{"compound": "Zn3FeInO6", "space_group": "R3m, #160", "method": "r²SCAN+U", "atomic volume [Å^3/atom]": 12}
{"compound": "CdTeO4", "space_group": "P2/c, #13", "method": "HSE06", "calculated VBM–CBM gap [eV]": 2.3}
{"compound": "YTi2Ga4", "space_group": "I4/mmm, #139", "method": "r²SCAN", "atomic volume [Å^3/atom]": 18, "experimental value": "volume 17.65 Å³/atom (diffraction)"}
{"compound": "ScB3O6", "space_group": "C2, #5", "method": "r²SCAN", "mass density [g/cm^3]": 2.51, "E_hull (compound itself excluded from the hull) [meV per atom]": 42, "E_coh [eV atom⁻¹]": 6.84}
{"compound": "Co3InSe4", "space_group": "C2, #5", "method": "r²SCAN", "formation energy from the elements [eV atom⁻¹]": -0.4}
{"compound": "Sr2NiIrO6", "space_group": "C2/m, #12", "method": "r²SCAN+U", "magnetic moment [μB/atom]": 0.0}
{"compound": "LaAuGe", "space_group": "F-43m, #216", "method": "PBE", "formation energy from the elements [eV atom⁻¹]": -0.7}
{"compound": "TlCaI3", "space_group": "R3c, #161", "method": "vdW-DF-cx", "formation energy from the elements [eV atom⁻¹]": -1.2}